Crystal; Space group; System; lab value; Functional; Mean atomic volume [Å3/atom]
AgPN2; I-42d; at 12 GPa; -; MS0; 10.4
SnZn4S5; Imm2; -; -; r²SCAN; 21.7
NaScO2; P63/mmc; -; NaScO2 (R-3m): volume 11.77 Å³/atom (diffraction); WC; 11.7
AlGaSbBi; I212121; -; -; HSE06; 30.5
NaLi2N9; C2/m; -; -; SevenNet-l3i5 (machine-learned potential); 12.6
half-Heusler HfCoBi; F-43m; -; -; LDA; 18.4
Mg3ZnHg2O6; Pm; -; -; r2SCAN+D3(BJ)-ATM; 11.7
Ba3Mg2As4; C2/m; at 3 GPa; -; PET-OMAD-S+D3(BJ) (machine-learned potential); 25.9
Ca2Zn3Al; Cm; -; -; r2SCAN+SOC; 21.1
Ag2ZnSiS4; I-4; +0.8% uniaxial strain along [110]; -; PET-OMat-S (machine-learned potential); 21.3
TiW2Ru5Al2; P4/mmm; -; -; r²SCAN; 14.1
AgPd; P4/nmm; 2/2 superlattice; -; r2SCAN+rVV10; 15.7
MgAuGa; F-43m; -; MgAuGa (P-62m): volume 17.62 Å³/atom (296 K, diffraction); r²SCAN; 19.8
ordered Ta1.5Nb0.5Mo; P4/mmm; -; -; LDA; 16.5
Ba2Ni3; P-3m1; -; -; LDA; 25.5
CoSn2 (cobalt distannide); I4/mcm; -; volume 18.42 Å³/atom (diffraction); HISS; 17.3
Cs2PtF4Cl2; I4/mmm; under uniaxial strain of -1% in the [001] direction; -; r²SCAN; 22.8
TaTi3C2Si2; Pmm2; -; -; SevenNet-l3i5 (machine-learned potential); 13.5
MgPd5As; P4/mmm; -; -; PBEsol; 15.4
CsAuF6 (cesium hexafluoroaurate); R-3; -; -; r²SCAN; 17.8
CuAgB2S4; I-4; +2.4% biaxial strain in the (100) plane; -; r²SCAN; 15.5
AgCuZnSiTe4; I-4; -; -; LDA; 27.1
Ba2LiAuAs2; P-6m2; -; -; HISS+SOC; 27.0
MoGeSi; F222; -; -; TM; 14.0